DFT results

Within MACE-MPA-0 (machine-learned potential), NbZr2O6 (P-3m1, #164) is found to have a bulk modulus B0 of 249 GPa.
Within CHGNet 0.3.0 (machine-learned potential), MnZn (Pm-3m) is found to have a bulk modulus B0 of 37 GPa.
Within DFT (PBEsol), AgInTe2 (P-4m2) is found to have a bulk modulus B0 of 45 GPa. Measurements on AgInTe2 (I-42d) find a bulk modulus of 34.01 GPa (powder).
Within SevenNet-l3i5 (machine-learned potential), Cs4KF5 (C2/m, #12) is found to have a bulk modulus B0 of 20 GPa.
RbAgCuBr4 (P4/nmm) was studied in MACE-MPA-0 (machine-learned potential), where its bulk modulus B0 equals 17 GPa.
Within EAM (force field), Fe2Co5Ni (P4/mmm, #123) is found to have a bulk modulus B0 of 162 GPa.
Within PET-OMAD-S (machine-learned potential), TaNb3N4 (P3m1, #156) is found to have a bulk modulus B0 of 241 GPa.
Within MACE-MPA-0 (machine-learned potential), Hf3ZrO8 (P1, #1) is found to have a bulk modulus B0 of 202 GPa.
In5P4As (Imm2, #44) was studied in DFT (PBE), where its bulk modulus B0 equals 57 GPa.
cubic perovskite CaNbO3 (Pm-3m, #221) was studied in SevenNet-0 (machine-learned potential), where its bulk modulus B0 equals 179 GPa.
Mo6AgPt (Pm-3, #200) was studied in PET-OMAD-S (machine-learned potential), where its bulk modulus B0 equals 254 GPa.
Within SevenNet-0+D3(BJ) (machine-learned potential), LiBaCl3 (Pm-3m, #221) is found to have a bulk modulus B0 of 39 GPa.
Within PET-MAD-S 1.6 (machine-learned potential), Ta4CN (P312, #149) is found to have a bulk modulus B0 of 254 GPa.
PbGe7 (Pmm2) was studied in GFN1-xTB (tight binding), where its bulk modulus B0 equals 64 GPa.
Within EAM (force field), CoAg2Cu2 (R3m) is found to have a bulk modulus B0 of 127 GPa.
BAl2N3 (P3m1, #156) was studied in MACE-MPA-0 (machine-learned potential), where its bulk modulus B0 equals 218 GPa.
Within MACE-MPA-0 (machine-learned potential), MnFe2Pd3Ni6 (Pm, #6) is found to have a bulk modulus B0 of 180 GPa.
Within PBE+D3, Sb2O2BrI (P4mm, #99) is found to have a bulk modulus B0 of 40 GPa.
low cristobalite (silica) was studied in DFT-LDA, where its bulk modulus B0 equals 22 GPa. Experimentally, it has a bulk modulus of 11.5 GPa (α-cristobalite (cristobalite I)).
Within EAM (force field), Fe2CoPtNi4 (Pmmm) is found to have a bulk modulus B0 of 173 GPa.
ZnPbS2 (R-3m) was studied in PET-OMat-S (machine-learned potential), where its bulk modulus B0 equals 63 GPa.
Within rVV10, copper (Cu) (Fm-3m, #225) is found to have a bulk modulus B0 of 136 GPa. In the lab, it shows a bulk modulus of 138 GPa (fcc).
Within PET-OMAD-S (machine-learned potential), In4Ga3Sb7 (R3m) (R3m order with 29% unlike pairs) is found to have a bulk modulus B0 of 44 GPa.
Sn3PtS7Se (R3m, #160) was studied in PET-OMAD-S (machine-learned potential), where its bulk modulus B0 equals 38 GPa.
Within DFT (PBEsol), CsCl-type rhodium aluminide is found to have a bulk modulus B0 of 213 GPa.
Within DFT (PBEsol), LaH2F (P6/mmm) is found to have a bulk modulus B0 of 59 GPa.
rubidium (Rb) (Fm-3m, #225) was studied in PET-OMat-S (machine-learned potential), where its bulk modulus B0 equals 3 GPa. Measurements on Rb (phase not stated) find a bulk modulus of 2.7 GPa (single crystal, 170 K, derived from single-crystal elastic constants).
VTiC2 (P4/mmm, #123) was studied in DFT (PBE), where its bulk modulus B0 equals 277 GPa.
Within SevenNet-0 (machine-learned potential), Sn2HfSiO8 (P2, #3) is found to have a bulk modulus B0 of 198 GPa.
fcc nickel was studied in DFT (PBE), where its bulk modulus B0 equals 195 GPa. In the lab, it shows a bulk modulus of 177 GPa (298 K).
ThCu4Al8 (I4/mmm, #139) was studied in DFT (PBEsol), where its bulk modulus B0 equals 112 GPa.
4H-SiC (P63mc) was studied in EDIP (force field), where its bulk modulus B0 equals 226 GPa. In the lab, SiC (P63mc) shows a bulk modulus of 220 GPa (4H, 300 K, adiabatic, from measured elastic constants).